Calculated properties

AlB2-type tantalum diboride / PBE / volume per atom: 9.2 A^3/atom [experimental value: volume = 8.93 Å³/atom (diffraction)]
Pb3SiO8 (Immm) / PET-OMAD-S (machine-learned potential) / volume per atom: 12.5 A^3/atom
rorisite (CaFCl), +3% (001) biaxial strain / PBEsol / volume per atom: 17.1 A^3/atom [experimental value: unstrained CaFCl (P4/nmm): volume = 17.23 Å³/atom (diffraction)]
IrCuAl (F-43m) / PBEsol / volume per atom: 14.9 A^3/atom
cubic BAs (F-43m) / GFN1-xTB (tight binding) / volume per atom: 13.1 A^3/atom [experimental value: volume = 13.63 Å³/atom (diffraction)]
rock-salt magnesium oxide, external pressure of 6 GPa / PBEsol / volume per atom: 9.0 A^3/atom [experimental value: MgO (Fm-3m) at ambient pressure: volume = 9.34 Å³/atom (diffraction)]
YAg2B2C (I4/mmm) / PBEsol / volume per atom: 13.4 A^3/atom
ZnO (F-43m), at 2 GPa / PBEsol / volume per atom: 11.7 A^3/atom [experimental value: ZnO (P63mc) at ambient pressure: volume = 11.90 Å³/atom (293 K, diffraction)]
Hg (P6/mmm) / AM05 / volume per atom: 25.1 A^3/atom [experimental value: Hg (P21/c): volume = 45.13 Å³/atom (diffraction)]
wurtzite cadmium selenide, external pressure of 3 GPa / PBEsol / volume per atom: 26.8 A^3/atom [experimental value: CdSe (P63mc) at ambient pressure: volume = 28.05 Å³/atom (diffraction)]
D022 tantalum trialuminide (I4/mmm) / vdW-DF-C09 / volume per atom: 15.8 A^3/atom [experimental value: volume = 15.75 Å³/atom (293 K, diffraction)]
rock-salt barium sulfide / PBEsol / volume per atom: 31.9 A^3/atom [experimental value: volume = 32.58 Å³/atom (diffraction)]